Simulation summary

Formula, Symmetry, Functional, Remark, Result, observed
Sc3ZrC3, Amm2, r2SCAN+rVV10, -, largest atom-resolved magnetic moment 0.07 Bohr magnetons; J_s 0.11 T; abs(P(E_F)) 34 %, -
YHfSi (yttrium hafnium silicide), P4/nmm, r2SCAN, the magnetic order is undecided, largest atom-resolved magnetic moment 0.15 Bohr magnetons; J_s 0.01 T; abs(P(E_F)) 0.0 %; energy of the lowest non-ferromagnetic order relative to the ferromagnetic state 1 meV per magnetic atom, -
Mg2CoH6 (magnesium cobalt hydride), Fm-3m, r2SCAN, the magnetic order is undecided, largest atom-resolved magnetic moment 0.41 Bohr magnetons; J_s 0.11 T; abs(P(E_F)) 11 %; energy of the lowest non-ferromagnetic order relative to the ferromagnetic state 2 meV per magnetic atom, -
Zr2CoAs2 (zirconium cobalt arsenide), P6_3/mmc, r2SCAN, -, largest atom-resolved magnetic moment 0.93 Bohr magnetons; J_s 0.00 T; abs(P(E_F)) 0.0 %; energy of the lowest non-ferromagnetic order relative to the ferromagnetic state -6 meV per magnetic atom, -
NaMnZnGe2 (sodium manganese zinc germanide), P4/nmm, r2SCAN, -, largest atom-resolved magnetic moment 3.77 Bohr magnetons; J_s 0.00 T; abs(P(E_F)) 0.0 %; energy of the lowest non-ferromagnetic order relative to the ferromagnetic state -109 meV per magnetic atom, -
NbRhP (niobium rhodium phosphide), Pnma, r2SCANh, -, largest atom-resolved magnetic moment 0.09 Bohr magnetons; J_s 0.06 T, -
AlWO4 (aluminum tungsten oxide), C2/m, r2SCAN, -, largest atom-resolved magnetic moment 0.34 Bohr magnetons; J_s 0.00 T; energy of the lowest non-ferromagnetic order relative to the ferromagnetic state -24.7 meV per magnetic atom, -
Ni2H (nickel hydride), Pn-3m, r2SCAN, -, largest atom-resolved magnetic moment 0.51 Bohr magnetons; J_s 0.48 T; abs(P(E_F)) 90 %; energy of the lowest non-ferromagnetic order relative to the ferromagnetic state 5 meV per magnetic atom, -
Sr2In intermetallic, P6_3/mmc, r2SCAN, -, largest atom-resolved magnetic moment 0.17 Bohr magnetons; J_s 0.08 T; abs(P(E_F)) 28 %; energy of the lowest non-ferromagnetic order relative to the ferromagnetic state 9 meV per magnetic atom, -
TiRhSn, F-43m, r2SCAN+rVV10, -, largest atom-resolved magnetic moment 0.64 Bohr magnetons; J_s 0.20 T; abs(P(E_F)) 80 %; energy of the lowest non-ferromagnetic order relative to the ferromagnetic state 29 meV per magnetic atom, -
CrP3 (chromium phosphide), Pnma, r2SCAN, -, largest atom-resolved magnetic moment 2.64 Bohr magnetons; J_s 0.00 T; abs(P(E_F)) 0.0 %; energy of the lowest non-ferromagnetic order relative to the ferromagnetic state -9 meV per magnetic atom, -
FeF2 (iron fluoride), Pbca, r2SCAN, -, largest atom-resolved magnetic moment 3.42 Bohr magnetons; J_s 0.00 T; energy of the lowest non-ferromagnetic order relative to the ferromagnetic state -25 meV per magnetic atom, "FeF2 (amorphous): saturation moment per atom 1.3 μB (film, approximate; saturated at high field, below 21 K, magnetization); FeF2 (rutile, P42/mnm): ordered moment 3.93 μB (single crystal, for Fe, high-energy nonresonant magnetic x-ray diffraction)"